iodargyrite (AgI), zinc atom occupying a silver lattice site, x_Zn = 5.56%
functional: DFT (PBEsol)
lattice parameter along the a axis: 4.564 Å
lattice constant c: 7.471 Å
average nearest-neighbor distance at the 4-coordinate dopant site: 2.826 Å
change in average atomic volume: 0.505 %

TlYGe (Cmcm, No. 63)
functional: DFT (PBE)
lattice parameter along the a axis: 4.708 Å
unit-cell parameter b: 10.30 Å
lattice constant c: 6.085 Å
mass density: 8.236 g/cm^3
mean nearest-neighbour distance: 3.020 Å
min. internuclear distance: 3.009 Å

CuSe2 (Pnnm)
functional: PET-OMat-S (machine-learned potential)
volume per atom: 19.9 Å3/atom
experimental value: volume = 19.43 Å³/atom (diffraction)

AlB₃N₃P (Cm, No. 8), (010)-oriented surface, 5.6 Å thick film
functional: vdW-DF-C09
electron affinity: 3.74 eV